Computed values

compound  symmetry  theory  volume [Å³ per atom]  experiment
BaHg$_{2}$F$_{6}$  I4/mmm, tetragonal  r²SCAN  15.9  -
CaAuAl  Pnma, orthorhombic  r²SCAN  21.2  -
ZrRh$_{6}$SiB$_{3}$  P$\bar{6}$m2, hexagonal  r²SCAN  12.3  -
hafnium(III) nitride  P6$_{3}$/mmc, hexagonal  r²SCAN  11.6  HfN (Fm-3m): volume 11.53 Å³/atom (diffraction)
strontium nitride hydride  R$\bar{3}$m, rhombohedral  r²SCAN  19.8  -
Rb$_{2}$CuVS$_{4}$  Fddd, orthorhombic  r²SCAN+rVV10  25.8  volume 26.55 Å³/atom (293 K, diffraction)
SrNiO$_{2}$  Cmcm, orthorhombic  r²SCAN  13.8  volume 14.34 Å³/atom (diffraction)
Cs$_{2}$CuVS$_{4}$  Fddd, orthorhombic  r²SCAN+rVV10  28.6  -